## AgHg2AlTe4 in I-42m, No. 121, under 3 GPa
OFR2 results
volume: 30.5 A^3/atom

## Al4BSb5 in R3m, No. 160
WC results
mean density of states in a window of roughly ±0.2 eV centred on E_F: 0.035 states/eV per atom

## Sc6AsP2S3 in C2/m
r2SCAN-L results
formation energy from the elements: -1.86 eV atom⁻¹

## GdFe2Si2 in I4/mmm, No. 139, lattice parameters set to LaFe2Si2 values
DFT-r2SCAN results
remark: doubtful; without LO-TO splitting
highest phonon wavenumber at q = 0 (without LO–TO splitting): 405 cm⁻¹

## ZrSeTe in C2/m, No. 12
DFT (LDA) results
mean density of states in a window of roughly ±0.2 eV centred on E_F: 0.167 states/eV per atom

## YZrPSe in R3m, No. 160
PET-MAD-S 1.6 (machine-learned potential) results
volume: 21.5 A^3/atom

## HfZrNiSi3 in Amm2, No. 38
MACE-MPA-0 (machine-learned potential) results
volume: 16.2 A^3/atom

## molybdenum tribromide in R-3c, No. 167
DFT-r2SCAN results
remark: not the ground state
volume: 27.1 A^3/atom
measured: MoBr3 (Pmmn): volume 28.53 Å³/atom (diffraction)